Computed values

r²SCAN run on tetragonal LiCaN (space group P42/mmc, no. 131) finished: crystal density = 2.21 g/cm³, energy above the convex hull of competing phases = 14 meV atom⁻¹, cohesion energy = 3.58 eV atom⁻¹
PBEsol run on tetragonal NaN3 (space group I4/mcm, no. 140) finished: ion-clamped dielectric constant = 2.85, frequency of the softest optical mode at the Brillouin-zone center = 115 cm^-1, max. Gamma-point phonon frequency (incl. LO/TO splitting) = 2178 cm^-1, reciprocal effective permittivity for polarons (1/ε∞ − 1/ε0) = 0.223; vs experiment: NaN3 (R-3m): electronic permittivity 2.2
PBEsol, Reuss's bound at 300 K run on tetragonal Mo3P (space group I-42m, no. 121) finished: bulk modulus in the Reuss approximation at 300 K calculated with the PBEsol functional = 268.9 GPa
PBEsol run on AuSb7Te2 (space group R-3m) finished: net spin moment = 0.00 μ_B/atom
r²SCAN+rVV10 run on tetragonal AgAuCl4 (space group I4/mcm, no. 140) finished: heat of formation = -0.55 eV atom⁻¹
r²SCAN run on cubic TaFe2 (space group Fd-3m, no. 227) finished: heat of formation = -0.08 eV atom⁻¹; vs experiment: TaFe2 (P63/mmc): formation enthalpy -57.8 kJ/mol
HSE06+D3 run on orthorhombic SnSe (space group Pnma, no. 62) finished: calculated direct gap Eg^dir = 0.74 eV, crystal density = 6.53 g/cm³, energy above the convex hull of competing phases = -118 meV atom⁻¹; vs experiment: smallest direct gap 1.05 eV (orthorhombic layered Pmcn, 300 K, polarised white-light reflection/transmission), density 6.13 g/cm³
r²SCAN+rVV10 run on rock-salt PbTe (space group Fm-3m), (100) surface finished: surface energy σ = 0.35 J/m²
r²SCAN run on trigonal Tc2Al2Ge (space group P3m1, no. 156) finished: heat of formation = -0.12 eV atom⁻¹
r²SCAN run on cubic LiMgPtSi (space group F-43m, no. 216) finished: net spin moment = 0.00 μ_B/atom
PBE run on monoclinic CoAlV2O8 (space group Cm, no. 8) finished: heat of formation = -2.18 eV atom⁻¹
r²SCAN run on eta-Mn3N2 (space group I4/mmm) finished: heat of formation = -0.58 eV atom⁻¹; vs experiment: formation enthalpy -191.63 kJ/mol (298 K)
r²SCAN run on rhombohedral LuSI (space group R-3m, no. 166) finished: CBM effective mass = 0.92 m0
r²SCAN+rVV10 run on monoclinic Cs2Se2O5 (space group C2/c, no. 15) finished: heat of formation = -1.37 eV atom⁻¹
r²SCAN run on orthorhombic NbBeB (space group Immm, no. 71) finished: crystal density = 6.19 g/cm³, energy above the convex hull of competing phases = 56 meV atom⁻¹, cohesion energy = 6.13 eV atom⁻¹, Fermi-level density of states = 0.11 per eV per atom
r²SCAN run on KLiZnO2 (space group P3m1) finished: calculated band gap = 2.40 eV
r²SCAN run on tetragonal Y2CoIn8 (space group P4/mmm, no. 123) finished: heat of formation = -0.39 eV atom⁻¹
r²SCAN run on rhombohedral CaMgTi2O6 (space group R-3, no. 148) finished: calculated direct gap Eg^dir = 4.04 eV
a learned potential, Reuss's bound at 300 K, on a structure that the potential relaxed and DFT didn't run on orthorhombic Dy3Hg3Sn2 (space group Cmcm, no. 63) finished: Reuss bulk modulus at 300 K from a machine-learning interatomic potential = 65.1 GPa
r²SCAN run on monoclinic CsN3 (space group C2/m, no. 12) finished: crystal density = 3.41 g/cm³, energy above the convex hull of competing phases = 12 meV atom⁻¹, cohesion energy = 3.94 eV atom⁻¹; vs experiment: CsN3 (I4/mcm): density 3.5 g/cm³ (approximate)
r²SCAN+rVV10 run on tetragonal YBiOS2 (space group P4/nmm, no. 129) finished: mh* along the heaviest direction = 15.56 m0, splitting between the top two valence bands at the VBM = 0.10 eV, smallest splitting between the lowest and next conduction bands near the conduction band minimum = 0.00 eV, smallest energy separation to the next band among states near the valence band maximum = 0.00 eV, larger of the average electron and hole effective masses = 0.20 m0
r²SCAN run on cubic Ga4GeAs3 (space group P-43m, no. 215) finished: atomic volume = 22.9 Å³/atom
PBEsol run on Pd2AuIn (space group I4/mmm) finished: square-wire resistivity ρ (w = 8 nm, T = 300 K) = 12.5 μΩ·cm
HSE06 run on monoclinic Sr4Re7O28Cl (space group P2, no. 3) finished: calculated direct gap Eg^dir = 4.04 eV